| Crystal | Symmetry | Case | Method | Remark | Result | experimental value |
|---|---|---|---|---|---|---|
| rhombohedral ZrSn₂S₆ | R3̄ | - | vdW-DF3-opt2 | - | energy of formation -0.84 eV per atom | - |
| cubic KLaSi₂O₆ | Fm3̄m | - | MACE-MPA-0 (machine-learned potential) | without LO-TO splitting | top optical phonon 792 cm⁻¹ | - |
| monoclinic Hf₂ZrSSe₅ | Cm | -2% (001) biaxial strain | HSE06+D3 | - | lowest optical phonon at the zone centre (negative if imaginary) 58.55 cm⁻¹ | - |
| 2H-gallium(III) phosphide | - | +0.75% (101̄0) biaxial strain | r2SCAN+D3(BJ)-ATM | without LO-TO splitting | top optical phonon 373 cm⁻¹ | unstrained GaP (F-43m): highest zone-centre phonon 364.8 cm⁻¹ (far-infrared ellipsometry) |
| tetragonal Li₃Au₄Zn | P4/mmm | - | r2SCAN meta-GGA | - | energy of formation -0.46 eV per atom | - |
| SrNiSi | P4/nmm | - | r2SCAN+rVV10 | - | calculated band gap 0.00 eV | - |
| epsilon-dititanium nitride | P4₂/mnm | biaxially strained by -3% in the (110) plane, cell otherwise fixed | HSE06 hybrid DFT | - | lowest optical phonon at the zone centre (negative if imaginary) 50.56 cm⁻¹ | - |
| HfTiCu | I4mm | -3% uniaxial strain along [100] | DFT (PBEsol) | - | volume 16.3 Å³ per atom | - |
| orthorhombic LaSc₂In₂N₅ | Imm2 | - | PET-OMat-S (machine-learned potential) | - | volume 13.6 Å³ per atom | - |
| tetragonal MgHfZn₆ | P4/mmm | - | DFT (PBEsol) | - | volume 15.6 Å³ per atom | - |
| GaBNAs | Amm2 | - | PET-OMat-S+D3(BJ) (machine-learned potential) | - | lowest optical phonon at the zone centre (negative if imaginary) 155.5 cm⁻¹ | - |
| monoclinic PoTe₃Cl₄ | Cm | - | rev-vdW-DF2 | - | mean electron mass 0.23 electron masses | - |
| Ca2HFCl2 | P-4m2 | - | SevenNet-l3i5+D3(BJ) (machine-learned potential) | - | lowest optical phonon at the zone centre (negative if imaginary) 135.1 cm⁻¹ | - |
| triclinic PdSe₂Br₆ | P1̄ | under an applied pressure of 2 GPa | r2SCAN+D3(BJ) | without LO-TO splitting | top optical phonon 285 cm⁻¹ | - |
| ZrV2O4 | Imma | - | DFT (PBEsol) | - | bulk modulus 227 GPa | - |
| orthorhombic IrPt₃ | Pmmm | - | r2SCAN meta-GGA | - | density of states within about 0.2 eV of the Fermi level 1.495 states/eV per atom; mean Fermi velocity 3.163 10⁵ m/s; shear modulus (Hill average) 93.10 GPa; Young's modulus (Hill average) 252.9 GPa; Poisson's ratio (Hill average) 0.358; longitudinal speed of sound in a polycrystal 4.435 km/s | - |
| C15 MgZn2 | Fd-3m | - | DFT (PBEsol) | - | energy of formation -0.14 eV per atom | MgZn2 (ε): formation enthalpy -32.7 kJ/mol |
| cubic V₄Co₄Si₃Ge | P4̄3m | - | B3PW91 | doubtful: it includes the strain energy of another functional's geometry | energy of mixing from VCoGe and VCoSi in the F-43m structure 1.086 meV/atom | - |
| K2SnHfSe4 | P2/m | +1.12% shear strain between [100] and [010] | r2SCAN meta-GGA | - | mean distance to the nearest neighbour 2.875 Å; shortest distance from Hf to its first shell of neighbours 2.667 Å; longest distance from Hf to its first shell of neighbours 2.756 Å | - |
| monoclinic RaSnCl₅F | Cm | - | r2SCAN meta-GGA | - | static permittivity 8.6 | - |
| cubic Al₅AgSe₈ | F4̄3m | - | DFT (PBEsol) | - | hole mass (harmonic mean over directions) 0.685 m_e; shear modulus (Hill average) 26.39 GPa; Young's modulus (Hill average) 70.64 GPa; elastic constant C11 90.81 GPa; elastic constant C12 64.00 GPa; elastic constant C44 41.42 GPa | - |
| tetragonal BeTe (beryllium telluride) | P4₂/mnm | uniaxial strain ε = -1% along [110] | HISS+SOC | - | calculated band gap 2.54 eV | unstrained BeTe (F-43m): band gap 2.8 eV (indirect) |
| CdSn2O5 | Cmcm | - | DFT (PBEsol) | - | calculated band gap 0.50 eV | - |
| monoclinic NaAuS₃ | C2/c | - | HSE06 hybrid DFT | - | mean distance from the Na site to its 5 nearest neighbours 2.963 Å | - |